NbV3C2P2 (space group P3m1)
functional: r²SCAN
bulk modulus: 234 GPa

Ti3Rh (space group Pm-3n)
functional: r²SCAN
nearest-neighbour Ti–Ti distance: 2.50 Å
first-neighbor distance r(Ti–Rh): 2.80 Å

Hf6RuSn2 (space group P-62m)
functional: r²SCAN
per-atom electron population of the occupied Hf(5d) states: 3.0
normalized first moment of the occupied Hf 5d projected density of states about EF: -1.82 eV
per-atom electron population of the occupied Ru(4d) states: 7.3
normalized first moment of the occupied Ru 4d projected density of states about EF: -2.79 eV
per-atom electron population of the occupied Sn(5s) states: 1.3
normalized first moment of the occupied Sn 5s projected density of states about EF: -8.13 eV

anti-ReO3 Cu3N
functional: r²SCAN
bulk modulus: 129 GPa
experiment: bulk modulus 114 GPa (powder, synchrotron X-ray diffraction in a diamond anvil cell)

BaAu2Sb2 (space group P2_1/m)
functional: r2SCAN+rVV10
DOS at the Fermi level: 0.36 per eV per atom

Cu3Al (space group Pm-3n)
functional: r²SCAN
L* value: 85
redness (a*): -7
CIELAB b* (+ yellow, − blue): 0.00
CIELAB chroma C*: 7

Ca2AgIn (space group Pmma)
functional: r²SCAN
ε2 at 3 eV excluding the intraband (Drude) term: 7.0
ε2 at 5 eV excluding the intraband (Drude) term: 3.9

Fr2RbNiF6 (space group I4/mmm)
functional: r2SCAN+U
formation energy per atom: -2.62 eV/atom